When AlGaIn2Sb4 (#25) is calculated with PET-MAD-S 1.6 (machine-learned potential), the mean atomic volume is 32 A^3/atom.
We ran DFT-PBEsol on MgO3V (#63) and found that its G_Hill is 34.61 GPa, its isotropic Young's modulus in the Voigt–Reuss–Hill (VRH) scheme is 94.41 GPa, its maximum local spin moment is 0.754 μ_B, its Voigt-Reuss-Hill Poisson ratio ν_VRH is 0.364, its longitudinal wave velocity of the polycrystalline aggregate is 7.400 km s⁻¹ and its transverse acoustic velocity v_T in polycrystalline form is 3.423 km s⁻¹.
We ran DFT-HSE06 on Cd5STe4 (#160) (+1.6% uniaxial strain along [1-100], other dimensions held) and found that its calculated minimum direct band gap is 1.100 eV, its energy difference ΔE with respect to the unstrained lattice is 1.713 meV per atom and its uniaxial stress (tension positive) is 1.021 GPa.
Experiment gives unstrained IrSb3 (Im-3) a volume of 24.76 Å³/atom (diffraction). When IrSb3 (Im-3) (-2.4% biaxial strain in the (111) plane) is calculated with DFT-PBEsol, the mean atomic volume is 24 A^3/atom.